DFT results

DFT-r2SCAN gives Mg2AsN3 (Cmc21) a unit-cell parameter a of 9.929 Å, a lattice parameter b of 5.746 Å, a cell length c of 5.036 Å, a ρ of 3.827 g/cm3 and an average nearest-neighbor distance ⟨d$_{NN}$⟩ of 1.875 Å.
DFT-r2SCAN gives Hf$_{2}$InN (P6$_{3}$/mmc) a unit-cell parameter a of 3.233 Å, a cell length c of 14.79 Å, a ρ of 12.05 g/cm3, an average nearest-neighbor distance ⟨d$_{NN}$⟩ of 2.454 Å and a shortest interatomic distance involving In of 3.079 Å. When it is measured, c = 14.74 Å (Cr2AlC type).
DFT-r2SCAN gives Sr$_{2}$NiCuP$_{2}$ (Amm2) a unit-cell parameter a of 8.816 Å, a lattice parameter b of 3.992 Å, a cell length c of 6.904 Å, a ρ of 4.912 g/cm3, an average nearest-neighbor distance ⟨d$_{NN}$⟩ of 2.587 Å and a mean Ni–neighbor distance (3 nearest neighbors) of 2.303 Å.
DFT-r2SCAN gives ZrTiN$_{2}$O (C2/m) a unit-cell parameter a of 9.655 Å, a lattice parameter b of 4.147 Å, a cell length c of 6.693 Å, a ρ of 4.993 g/cm3, an average nearest-neighbor distance ⟨d$_{NN}$⟩ of 2.035 Å and an interaxial angle β in the conventional cell of 114.6 deg.
DFT-PBEsol predicts that Ba$_{3}$Se (R$\bar{3}$m) has a unit-cell parameter a of 4.451 Å, a cell length c of 34.93 Å, a ρ of 4.081 g/cm3, an average nearest-neighbor distance ⟨d$_{NN}$⟩ of 3.524 Å and a mean Se–neighbor distance (6 nearest neighbors) of 3.215 Å.
DFT-PBEsol predicts that Zr$_{3}$Ni (P4/mmm) has a unit-cell parameter a of 3.188 Å, a cell length c of 7.440 Å, a ρ of 7.297 g/cm3 and an average nearest-neighbor distance ⟨d$_{NN}$⟩ of 2.842 Å.
DFT-HSE06 gives Sr$_{2}$IrH$_{5}$ (I4mm) a unit-cell parameter a of 5.328 Å, a cell length c of 7.837 Å, a ρ of 5.560 g/cm3, an average nearest-neighbor distance ⟨d$_{NN}$⟩ of 1.937 Å, a smallest first-neighbour distance of iridium of 1.680 Å and a longest Ir bond length in the first coordination shell of 1.758 Å. When Sr2IrH5 (fluorite-type metal lattice, Fm-3m) is measured, the density is 5.46 g/cm³.
DFT-r2SCAN gives Ba$_{4}$RhAsBrCl (P2/m) a unit-cell parameter a of 8.010 Å, a lattice parameter b of 4.638 Å, a cell length c of 8.196 Å, a ρ of 4.861 g/cm3, an average nearest-neighbor distance ⟨d$_{NN}$⟩ of 3.190 Å and an interaxial angle β in the conventional cell of 109.0 deg.
r²SCAN+rVV10 predicts that 3R-molybdenum ditelluride (at 3 GPa) has a unit-cell parameter a of 3.510 Å, a cell length c of 20.45 Å, a ρ of 8.020 g/cm3, an average nearest-neighbor distance ⟨d$_{NN}$⟩ of 2.708 Å, a smallest first-neighbour distance of tellurium of 2.707 Å and a longest Te bond length in the first coordination shell of 2.710 Å. Experiment gives MoTe2 (P63/mmc) at ambient pressure a density of 7.7 g/cm³.
DFT-HSE06 predicts that AgAlS$_{2}$ (silver aluminum sulfide) (P3m1) has a unit-cell parameter a of 3.517 Å, a cell length c of 6.853 Å, a ρ of 4.500 g/cm3, an average nearest-neighbor distance ⟨d$_{NN}$⟩ of 2.411 Å, a smallest first-neighbour distance of aluminum of 2.376 Å and a longest Al bond length in the first coordination shell of 2.460 Å. Experimentally, it has a = 3.5, c = 6.84 Å (diffraction). Experimentally, AgAlS2 (chalcopyrite, I-42d) has a density of 3.93 g/cm³ (298 K).
HSE06+D3 gives SrCaI4 (P2/m) (+2% biaxial strain in the (100) plane) a unit-cell parameter a of 7.019 Å, a lattice parameter b of 4.741 Å, a cell length c of 8.244 Å, a ρ of 3.845 g/cm3, an average nearest-neighbor distance ⟨d$_{NN}$⟩ of 3.196 Å and a smallest first-neighbour distance of iodine of 3.170 Å.
DFT-r2SCAN gives SiO2 (I-42d) (+3% uniaxial strain along [110]) a unit-cell parameter a of 5.037 Å, a cell length c of 7.271 Å, a ρ of 2.164 g/cm3, an average nearest-neighbor distance ⟨d$_{NN}$⟩ of 1.612 Å, a smallest first-neighbour distance of silicon of 1.612 Å and a longest Si bond length in the first coordination shell of 1.612 Å. In the lab, unstrained SiO2 (amorphous, fused quartz) shows a density of 2200 kg/m³ (298 K). In the lab, unstrained SiO2 (β-cristobalite, I-42d) shows a = 5.07, c = 7.17 Å.
DFT-r2SCAN gives V$_{2}$MoRu (P4/mmm) a unit-cell parameter a of 4.275 Å, a cell length c of 3.014 Å, a ρ of 9.011 g/cm3 and an average nearest-neighbor distance ⟨d$_{NN}$⟩ of 2.615 Å.
DFT-r2SCAN predicts that tetragonal palladium oxide (+1% uniaxial strain along [001]) has a unit-cell parameter a of 3.041 Å, a cell length c of 5.427 Å, a ρ of 8.098 g/cm3, an average nearest-neighbor distance ⟨d$_{NN}$⟩ of 2.038 Å, a smallest first-neighbour distance of oxygen of 2.038 Å and a longest O bond length in the first coordination shell of 2.038 Å. When unstrained PdO (P42/mmc) is measured, a = 3.03, c = 5.33 Å (X-ray and neutron diffraction). When unstrained PdO (tetragonal, P42/mmc) is measured, the density is 8.22 g/cm³.
DFT-r2SCAN predicts that Hg$_{2}$Cd$_{3}$S$_{4}$Se (R3m) (+2% biaxial strain in the (0001) plane) has a unit-cell parameter a of 4.293 Å, a cell length c of 50.50 Å, a ρ of 5.845 g/cm3, an average nearest-neighbor distance ⟨d$_{NN}$⟩ of 2.581 Å, a smallest first-neighbour distance of mercury of 2.576 Å and a longest Hg bond length in the first coordination shell of 2.651 Å.
DFT-r2SCAN gives AgSbTe (C2/c) (remark: doubtful: two programs disagree under PBEsol) a unit-cell parameter a of 12.04 Å, a lattice parameter b of 4.728 Å, a cell length c of 12.78 Å and an average distance from the Ag site to its 6 nearest neighbors of 2.987 Å.
DFT-r2SCAN predicts that ZrS$_{2}$ (zirconium disulfide) (C2/m) has a unit-cell parameter a of 18.90 Å, a lattice parameter b of 3.714 Å, a cell length c of 5.951 Å, a ρ of 3.705 g/cm3, an average nearest-neighbor distance ⟨d$_{NN}$⟩ of 2.541 Å and an interaxial angle β in the conventional cell of 90.73 deg. Experimentally, ZrS2 (hexagonal, P-3m1) has a density of 3.82 g/cm³ (theoretical density).
DFT-r2SCAN gives Ta$_{3}$Pd$_{2}$ (I4/mmm) a unit-cell parameter a of 3.285 Å, a cell length c of 15.47 Å, a ρ of 15.04 g/cm3, an average nearest-neighbor distance ⟨d$_{NN}$⟩ of 2.742 Å, a smallest first-neighbour distance of tantalum of 2.713 Å and a longest Ta bond length in the first coordination shell of 3.332 Å.
DFT-r2SCAN predicts that MgRuRhSi (F-43m) has a unit-cell parameter a of 5.941 Å, a ρ of 8.123 g/cm3 and an average nearest-neighbor distance ⟨d$_{NN}$⟩ of 2.572 Å.
DFT-r2SCAN gives Cs$_{6}$Au$_{4}$BrCl (I4/mmm) a unit-cell parameter a of 6.014 Å, a cell length c of 25.77 Å, a ρ of 6.062 g/cm3 and an average nearest-neighbor distance ⟨d$_{NN}$⟩ of 3.676 Å.
DFT-r2SCAN predicts that SrScAu$_{2}$Ga$_{2}$ (P$\bar{3}$m1) has a unit-cell parameter a of 4.499 Å, a cell length c of 7.398 Å, a ρ of 8.527 g/cm3 and an average nearest-neighbor distance ⟨d$_{NN}$⟩ of 2.799 Å.
DFT-PBEsol gives KLaTe$_{2}$ (R$\bar{3}$m) a unit-cell parameter a of 4.644 Å, a cell length c of 24.20 Å, a ρ of 4.775 g/cm3, an average nearest-neighbor distance ⟨d$_{NN}$⟩ of 3.283 Å and a mean La–neighbor distance (6 nearest neighbors) of 3.206 Å. As measured, it has a = 4.66, c = 24.41 Å.
DFT-r2SCAN predicts that Mg4ZnSe5 (R3m) (at 3 GPa) has a unit-cell parameter a of 4.089 Å, a cell length c of 50.27 Å, a ρ of 3.815 g/cm3, an average nearest-neighbor distance ⟨d$_{NN}$⟩ of 2.493 Å, a smallest first-neighbour distance of magnesium of 2.511 Å and a longest Mg bond length in the first coordination shell of 2.533 Å.
HSE06+D3 gives CaClI (C2/m) (at 1.5 GPa) a unit-cell parameter a of 13.63 Å, a lattice parameter b of 4.279 Å, a cell length c of 7.241 Å, a ρ of 3.450 g/cm3, an average nearest-neighbor distance ⟨d$_{NN}$⟩ of 2.842 Å and a smallest first-neighbour distance of iodine of 3.088 Å.